DFT results

We ran PBEsol on BiBaLi(10-10) in P-62m, #189 (film thickness 7.3 Å) and found that its calculated band gap is 0.40 eV.
We ran HSE03 on GaScO3 in R-3, #148 and found that its calculated band gap is 5.74 eV.
We ran PBE on PbSO3 in P21/m and found that its calculated band gap is 3.31 eV.
We ran PBE on HfSn3O8 in C2/m and found that its calculated band gap is 1.39 eV.
When Ti2GeSi3(0 0 1) in P2/c, #13 (film thickness 4.3 Å) is calculated with r2SCAN, the calculated band gap is 0.00 eV.
We ran MS2 on ilmenite-type SnCdO3 and found that its calculated band gap is 1.35 eV. In the lab, SnCdO3 (R-3) shows a band gap of 3.07 eV (ilmenite).
When Ag(1 1 1) (film thickness 12.0 Å) is calculated with AM05, the calculated band gap is 0.00 eV. As measured, bulk Ag (Fm-3m) has a band gap of 0 eV (a metal, no gap).
When BiBr3 in C2/m, #12 is calculated with HSE06@PBE, the calculated band gap is 3.45 eV.
We ran PBEsol on a 2D sheet of 2H-SnS2 (3L) and found that its calculated band gap is 1.39 eV. In experiments on SnS2 (P-3m1), the band gap is 2.27 eV (monolayer).
We ran HSE06@PBE on CsCNS(1 0 0) in Pnma, #62 (film thickness 12.3 Å) and found that its calculated band gap is 5.15 eV.
We ran rev-vdW-DF2 on a sheet of GeSe2 in P-3m1 (4 layers) and found that its calculated band gap is 0.00 eV. In experiments on bulk GeSe2 (amorphous, glass), the optical gap is 2.24 eV (approximate).
When YNa3Cl6(11-20) in R-3, #148 (film thickness 3.5 Å) is calculated with PBEsol, the calculated band gap is 4.52 eV.
When Rb2ClF in P4/mmm is calculated with HSEsol, the calculated band gap is 6.56 eV.
When fluorite-type CoSi2 is calculated with LDA (VWN), the calculated band gap is 0.00 eV.
We ran HSE06@PBE on a 2D sheet of GaIn2S3 and found that its calculated band gap is 3.02 eV.
We ran WC on rock-salt ZrN(1 1 0) in Fm-3m, #225 (film thickness 6.4 Å) and found that its calculated band gap is 0.00 eV. In experiments on bulk ZrN (NaCl type, Fm-3m), the band gap is 0 eV (a metal, no gap).